Computed values

C12H14CuF3O2 [P-1]
functional: r2SCAN
non-SOC r2SCAN band gap: 2.42 eV

lanthanum bismuth sulfide (LaBiS₃) [P2₁/m]
functional: r2SCAN
non-SOC r2SCAN band gap: 1.53 eV

P₂S₃ (diphosphorus trisulfide) [Pmn2₁]
functional: r2SCAN
non-SOC r2SCAN band gap: 2.50 eV

sodium lithium indium telluride (NaLiIn₂Te₄) [I4̄]
functional: r2SCAN
non-SOC r2SCAN band gap: 1.88 eV

C₁₁H₁₂ClNO₄S [P1̄]
functional: r2SCAN
non-SOC r2SCAN band gap: 2.99 eV

C₆H₁₆Cl₄N₂O₄Pd [P1̄]
functional: r2SCAN
non-SOC r2SCAN band gap: 2.14 eV

Tl2HfO3 [P21/m]
functional: r2SCAN
non-SOC r2SCAN band gap: 1.78 eV

rock-salt calcium oxide [Fm3̄m]
functional: r2SCAN
non-SOC r2SCAN band gap: 4.20 eV
lab value: band gap 6.9 eV (direct, from optical data)

aluminum iridium fluoride (AlIrF₆) [R3̄]
functional: r2SCAN
non-SOC r2SCAN band gap: 2.88 eV

α-BaZn2As2 [Pnma]
functional: r2SCAN
non-SOC r2SCAN band gap: 0.54 eV
lab value: BaZn2As2 (tetragonal ThCr2Si2-type (beta), I4/mmm): band gap 0.23 eV (ceramic, four-probe dc conductivity)

Tl₃BrCl₂ [Immm]
functional: r2SCAN
non-SOC r2SCAN band gap: 2.48 eV

Be2GeSiAs4 [I-4]
functional: r2SCAN
non-SOC r2SCAN band gap: 0.87 eV

K₄HCl₃ [Cmmm]
functional: r2SCAN
non-SOC r2SCAN band gap: 4.54 eV

C28H32CdO9 [C2]
functional: r2SCAN
non-SOC r2SCAN band gap: 3.05 eV

rubidium lithium rhenium oxide (RbLiRe₂O₈) [C2/m]
functional: r2SCAN
non-SOC r2SCAN band gap: 4.66 eV

rubidium lithium gallium oxide (Rb₂Li₃GaO₄) [Ibam]
functional: r2SCAN
non-SOC r2SCAN band gap: 4.39 eV

scandium indium hafnium selenide (Sc₃In₃HfSe₈) [R3̄m]
functional: r2SCAN
non-SOC r2SCAN band gap: 0.09 eV

La₃Si₂O₈F [C2/c]
functional: r2SCAN
non-SOC r2SCAN band gap: 5.27 eV

rubidium aluminum antimonide (Rb₃AlSb₂) [Ibam]
functional: r2SCAN
non-SOC r2SCAN band gap: 0.99 eV

Li₂W₂O₇ (lithium ditungstate) [P1̄]
functional: r2SCAN
non-SOC r2SCAN band gap: 4.06 eV
lab value: band gap 4.03 eV (powder, UV-Vis diffuse reflectance)

barium indium fluoride (BaInF₅) [P2₁2₁2₁]
functional: r2SCAN
non-SOC r2SCAN band gap: 5.15 eV

Na3Bi2Cl9 [P321]
functional: r2SCAN
non-SOC r2SCAN band gap: 3.71 eV

copper gallium aluminum telluride (CuGa₄AlTe₈) [P4̄2m]
functional: r2SCAN
non-SOC r2SCAN band gap: 0.53 eV

CaLaSbTe [R3m]
functional: r2SCAN
non-SOC r2SCAN band gap: 0.69 eV